First-principles data

With RS-DDH, we obtain for RbHS in P21/m (-0.75% biaxial strain in the (010) plane) a theoretical minimum direct band gap of 5.839 eV.

Calculations on Rb2HfCl4Br2 in I4/m, No. 87 with r2SCAN+D3(BJ)-ATM yield a theoretical minimum direct band gap of 4.106 eV.

With WC, we obtain for cadmium diarsenide (CdAs2) in I4_122, No. 98 a theoretical minimum direct band gap of 0.812 eV.

Calculations on Zn3SSe2 in Imm2, No. 44 with HSE06 yield a theoretical minimum direct band gap of 2.679 eV.

Calculations on Rb2LiAlCl6 in Fm-3m, No. 225 with GW (G0W0@r2SCAN) yield a theoretical minimum direct band gap of 7.132 eV.

With HISS, we obtain for FeIn3 in P4_2/mnm, No. 136 (remark: doubtful: a missing or small moment may come from starting with too little spin, or none) a theoretical minimum direct band gap of 0.692 eV.

With mBJ, we obtain for sulfur (S) in P3_221, No. 154 (under +2.4% shear between [1-100] and [11-20]) a theoretical minimum direct band gap of 3.241 eV.

Calculations on Cu2ZnBr4 in P-42m, No. 111 (pressure: 1.5 GPa) with HISS yield a theoretical minimum direct band gap of 3.487 eV.

With r²SCAN, we obtain for Na2MgH4 in I4/mmm, No. 139 a theoretical minimum direct band gap of 4.610 eV.

Calculations on titanium difluoride (TiF2) in R3m, No. 160 with HSE06+D3 yield a theoretical minimum direct band gap of 2.301 eV.

Calculations on β′-molybdenum trioxide (under biaxial strain of +1% in the (001) plane) with r²SCAN yield a theoretical minimum direct band gap of 1.850 eV. Measurements on MoO3 (orthorhombic alpha-MoO3, Pnma) find a smallest direct gap of 3.2 eV (nanostructure, diffuse reflectance spectroscopy).

With LDA, we obtain for tin tetrachloride (SnCl4) in C2/c, No. 15 (pressure: 3 GPa) a theoretical minimum direct band gap of 2.709 eV.

With HSE06, we obtain for Sr3PbSe4 in P4/mmm, No. 123 (under biaxial strain of +0.5% in the (001) plane) a theoretical minimum direct band gap of 1.804 eV.

Calculations on InAlS3 in C2/m with rVV10 yield a theoretical minimum direct band gap of 1.133 eV.

Calculations on BFCl2 in Cmcm, No. 63 (pressure: 6 GPa) with RS-DDH yield a theoretical minimum direct band gap of 8.162 eV.

Calculations on ScCd3AlO6 in R3m with r2SCAN+rVV10 yield a theoretical minimum direct band gap of 1.192 eV.